{"compound": "B₃GaP₄", "space_group": "P3m1", "method": "HISS+SOC", "volume [Å³ per atom]": 13.4}
{"compound": "AlBN2", "space_group": "Pmn21", "system": "at 4 GPa", "method": "LAK", "volume [Å³ per atom]": 8.0}
{"compound": "ordered GeS₁.₅Te₀.₅", "space_group": "P3m1", "method": "rVV10", "volume [Å³ per atom]": 22.6}
{"compound": "C2H2O4", "space_group": "P21/c", "system": "at 4 GPa", "method": "r²SCAN+D3(BJ)", "volume [Å³ per atom]": 8.0, "expt.": "C2H2O4 (P21/c) at ambient pressure: volume = 9.65 Å³/atom (192 K, diffraction)"}
{"compound": "Ca₃SeO₆", "space_group": "R-3", "method": "TM", "volume [Å³ per atom]": 12.3}
{"compound": "Ca2AuGa3", "space_group": "Cm", "method": "PBEsol", "volume [Å³ per atom]": 20.6}
{"compound": "PbZn4Te5", "space_group": "Imm2", "method": "PBEsol", "volume [Å³ per atom]": 30.8}
{"compound": "Ca₃As₂P", "space_group": "P-62m", "system": "uniaxial strain ∥ [0001]: +1.5%", "method": "HSE06", "volume [Å³ per atom]": 25.9}
{"compound": "BaZnGa₂Al", "space_group": "I-4m2", "method": "LDA", "volume [Å³ per atom]": 20.9}
{"compound": "In2GaAlP3Sb", "space_group": "Cm", "system": "-1% biaxial strain in the (001) plane", "method": "HSE06", "volume [Å³ per atom]": 24.7}
{"compound": "MgBeZn₂Te₄", "space_group": "P3m1", "method": "SevenNet-0 (machine-learned potential)", "volume [Å³ per atom]": 29.0}
{"compound": "AgAu5Zn2", "space_group": "I4/mmm", "method": "HISS", "volume [Å³ per atom]": 16.7}
{"compound": "NiPt₅Cu₄Ga₂", "space_group": "C2/m", "method": "SOGGA", "volume [Å³ per atom]": 13.1}
{"compound": "ScZr₂MgN", "space_group": "P4/mmm", "method": "PBEsol", "volume [Å³ per atom]": 17.9}
{"compound": "TiRu₃", "space_group": "P6₃/mmc", "method": "AM05", "volume [Å³ per atom]": 13.6}
{"compound": "SnHgSe₂", "space_group": "R3m", "method": "LDA", "volume [Å³ per atom]": 28.0}